Computed values

PET-OMAD-S (machine-learned potential) gives copper(I) arsenide in I-43d, #220 a volume of 13.4 Å³ per atom. In experiments on it, the volume is 13.91 Å³/atom (diffraction).